According to PET-OMat-S (machine-learned potential), HfIrCoAl in F-43m has a formation enthalpy of -0.79 eV/atom.

At the AM05 level, the sodium silver chloride NaAg4Cl5 in I4/mmm shows a calculated direct band gap of 2.353 eV.

At the HSE06 level, Ga3P2As in Pmm2 (same cell size and shape as In3P2As) shows a calculated direct band gap of 0.345 eV.

According to Stillinger-Weber (force field), Hg5S4Te in I-4m2 has a volume per atom of 26.6 Å3/atom.

At the HSE06 level, AlBN2 in R3m (+0.75% shear strain between [1-100] and [0001]) shows a calculated direct band gap of 5.201 eV.

According to PET-OMat-S (machine-learned potential), Mg4SnSe2Te3 in R3m (+2% biaxial strain parallel to (0001), zero out-of-plane strain) has a lowest q = 0 optical phonon frequency ν_opt (minus sign if imaginary) of 39.58 1/cm.

According to MACE-MPA-0 (machine-learned potential), the strontium thorium lithium sulfide Sr2ThLi2S5 in C2/m has a formation enthalpy of -1.87 eV/atom.

According to r2SCAN, CoFeO3 in R3c has a total magnetic moment per atom of 0.40 μB per atom.

At the PBEsol level, KRb2TeF in P4/mmm shows a density ρ of 3.766 g/cm3, an average nearest-neighbour interatomic distance of 2.911 angstrom, a lattice constant a of 5.440 angstrom, a unit cell dimension c of 5.313 angstrom and a K-site bond length averaged over the 2 nearest neighbours of 2.657 angstrom.

According to r2SCAN, NiAs-type aluminium phosphide (P = 2 GPa) has a lowest q = 0 optical phonon frequency ν_opt (minus sign if imaginary) of 191.8 1/cm.

According to r2SCAN+D3(BJ)-ATM, LiScSTe in Cc has an ε∞ (isotropic average) of 5.099 and an isotropically averaged refractive index n(λ → ∞) of 2.258.

At the r2SCAN level, Heusler ScPt2In shows a lattice constant a of 6.557 angstrom, a density ρ of 12.96 g/cm3 and an average nearest-neighbour interatomic distance of 2.839 angstrom.

According to BEEF-vdW, the Sr-Mg-In-Zn compound SrMgInZn in R3m (same cell size and shape as SrMgAgZn) has a mean density of states in a window of roughly ±0.2 eV centred on EF of 0.636 states/eV per atom and a ⟨vF⟩ of 5.071 10⁵ m/s.

In the lab, MnTe (P63/mmc) shows a volume of 25.70 Å³/atom (300 K, diffraction). At the r2SCAN level, manganese(II) telluride in Cmc21 shows a volume per atom of 31.5 Å3/atom.

According to PBEsol, the magnesium zinc cadmium selenide Mg2ZnCdSe4 in Cm (ε_biax = +3% in the (010) plane) (remark: doubtful) has an ε(0) of 9.3.

At the PET-MAD-S 1.6 (machine-learned potential) level, Au2GeSe3 in Imm2 shows a volume per atom of 25.0 Å3/atom.